When the (1 0 0) surface plane of magnesium gold gallium selenide (Mg2AuGaSe4) [No. 121] (14.8 Å thin film) is calculated with GGA-PBEsol, the valence band maximum below the vacuum level is 6.02 eV. When a neutral Cr antisite on the Ga site in intermetallic CrPt6Ga [No. 123] (supercell of 32 atoms) is calculated with GGA-PBEsol, the DOS near EF (about ±0.4 eV) is 0.972 states/eV per atom, the spin polarization near the Fermi level is 48.58 %, the total spin magnetic moment of the cell is 12.52 Bohr magnetons and the maximum local spin moment is 2.679 Bohr magnetons. We ran r²SCAN on the (1 1 0) surface plane of ordered Ta0.5Nb0.5Mo [No. 123] (4.5 Å thin film) and found that its DOS near EF (about ±0.2 eV) is 1.314 states/eV per atom. When the (1 0 0) surface plane of SrCo2GeN [No. 63] (7.8 Å thin film) is calculated with r2SCAN+rVV10, the DOS near EF (about ±0.2 eV) is 0.723 states/eV per atom. When Ge incorporated on the Ga sublattice in rocksalt GaN (1/27 substitution) is calculated with LDA, the calculated largest energy gap near the Fermi level is 0.310 eV and the calculated gap between the highest occupied and lowest unoccupied levels is 0.000 eV. When undoped GaN (hexagonal, P63mc) is measured, the band gap is 3.4 eV. When the (1 0 0) surface plane of ordered Ba1.5Sr1.5Mg [No. 71] (8.9 Å thin film) is calculated with HSE06, the DOS near EF (about ±0.2 eV) is 1.040 states/eV per atom. We ran r2SCAN+rVV10 on C incorporated on the N sublattice in calcium nitride (Ca3N) [No. 193] (1/6 substitution) and found that its substitutional energy is 3.33 eV. When Al incorporated on the Ge sublattice (site 1 of 3) in ordered SrSi0.25Ge0.75 [No. 25] (1/12 substitution) is calculated with r²SCAN, the substitutional energy is 0.67 eV. We ran r²SCAN on a neutral O vacancy (next to 1 Mg and 5 Zn) in MgZn3O4 [Cmmm] (32-atom cell, from the pure elements) and found that its formation enthalpy is 4.99 eV. We ran LDA on Li incorporated on the Ga sublattice (12-fold site) in intermetallic ZrIrGa5 [No. 123] (1/20 substitution) and found that its DOS near EF (about ±0.4 eV) is 0.350 states/eV per atom. When intermetallic PdNi3 [No. 123] is calculated with PBEsol+DMFT, the highest long-lived on-site d-electron moment in the paramagnetic (PM) phase is 0.429 Bohr magnetons, the highest instantaneous on-site magnetic moment of the d electrons is 1.049 Bohr magnetons and the quasi-particle mass in units of the bare band mass is 2.523. When P incorporated on the S sublattice (next to 2 Cr and 1 Sb) in CrSbS3 [No. 62] (1/24 substitution) is calculated with r2SCAN+rVV10, the calculated largest energy gap near the Fermi level is 0.897 eV and the calculated gap between the highest occupied and lowest unoccupied levels is 0.000 eV. Experimentally, undoped CrSbS3 (Pnma) has a band gap of 0.9 eV (resistivity against temperature). When Ca substituting for Ba in Ba2Au4Ga3Sb [C222] (1 in 6) is calculated with HSE06, the DOS near EF (about ±0.4 eV) is 0.394 states/eV per atom. We ran r²SCAN on S incorporated on the Cl sublattice (site 1 of 3) in ordered RuCl2.5Br0.5 [No. 38] (1/20 substitution) (remark: doubtful: it includes the strain energy of another functional's geometry) and found that its substitutional energy is 0.77 eV. When the (0 1 0) surface plane of lanthanum rhodium germanide (LaRhGe) [No. 12] (8.8 Å thin film) is calculated with r2SCAN+SOC, the calculated VBM–CBM gap is 0.00 eV. We ran r²SCAN on Cl incorporated on the Se sublattice in calcium lanthanum selenide (CaLa2Se4) [No. 122] (1/16 substitution) and found that its substitutional energy is 0.34 eV. When the (1 0 1) surface plane of Hg2SiS4 [No. 121] (15.1 Å thin film) is calculated with GGA-PBEsol, the surface energy per unit area is 0.17 J m⁻². When the (1 0 0) surface plane of intermetallic SrZn2Sn2 [No. 11] (18.7 Å thin film) is calculated with r²SCAN, the average nearest-neighbor distance ⟨dNN⟩ is 2.836 Å, the slab thickness between the outermost nuclei is 16.43 Å and the shortest interatomic contact is 2.609 Å. When a neutral La monovacancy (next to 3 As, 3 Ge and 8 La) in La10Ge3As3 [No. 157] (48-atom simulation cell, with respect to the elemental phases) is calculated with GGA-PBEsol, the formation enthalpy is 1.37 eV. We ran r²SCAN on the (11-20) surface plane of lead tin telluride (PbSnTe2) [No. 166] (6.7 Å thin film) and found that its surface energy per unit area is 0.46 J m⁻². When Nb incorporated on the Mo sublattice in ordered W0.75Mo0.25SeTe [No. 187] (1/4 substitution) is calculated with rVV10, the substitutional energy is -0.88 eV. When a neutral native Hf interstitial in ordered HfS0.25Se1.75 [No. 6] (24-atom simulation cell, with respect to the elemental phases) is calculated with optB88-vdW (remark: doubtful: it includes the strain energy of another functional's geometry), the formation enthalpy is -0.77 eV. We ran HSE06 on Cd incorporated on the In sublattice in intermetallic Ti3In [No. 223] (1/8 substitution) and found that its substitutional energy is 0.68 eV. When a neutral Ba monovacancy in barium scandium bismuth oxide (Ba4ScBi3O12) [No. 229] (40-atom simulation cell, with respect to the elemental phases) is calculated with r²SCAN (remark: doubtful: the cell's symmetry or starting geometry may have kept it from a lower structure), the formation enthalpy is 6.58 eV.